## TiNbSe in P4/nmm
r2SCAN+rVV10 results
V/N: 18.6 Å³/atom

## Cu2HfSe2Te in No. 12
PET-OMat-S (machine-learned potential) results
V/N: 23.5 Å³/atom

## Mg4La4N4S3O in No. 8
MACE-MPA-0 (machine-learned potential) results
V/N: 19.5 Å³/atom

## Ba3MgO in Pm-3m
WC results
V/N: 33.6 Å³/atom

## ScSb in No. 194
SevenNet-l3i5 (machine-learned potential) results
V/N: 25.8 Å³/atom
measured: ScSb (Fm-3m): volume = 25.14 Å³/atom (diffraction)

## NbPd2 in No. 69
r²SCAN results
V/N: 15.9 Å³/atom

## InBiO4 in No. 65
SevenNet-0 (machine-learned potential) results
V/N: 14.1 Å³/atom

## Ca2YO3 in C2/m
HISS results
V/N: 13.6 Å³/atom

## LaPtPdIn in No. 186
PET-OMAD-S (machine-learned potential) results
V/N: 21.6 Å³/atom

## TlHCl2 in No. 11
rVV10 results
V/N: 25.3 Å³/atom

## Ba3Sr3Mg3Zn2HgN3 in No. 47
r²SCAN results
V/N: 26.0 Å³/atom

## Pb2Mg2As2O8ClF in No. 5
SevenNet-l3i5 (machine-learned potential) results
V/N: 15.0 Å³/atom

## Cu10Hg4AlGa in No. 65
PBEsol results
V/N: 14.0 Å³/atom

## Mg2MnSe3 in Imm2
PBEsol results
remark: not the ground state
V/N: 25.5 Å³/atom

## Mg2Hf2Pt4Sb3As in No. 5
PET-OMAD-S (machine-learned potential) results
V/N: 20.5 Å³/atom

## Ti2SiO6 in Cc
PBEsol results
V/N: 16.9 Å³/atom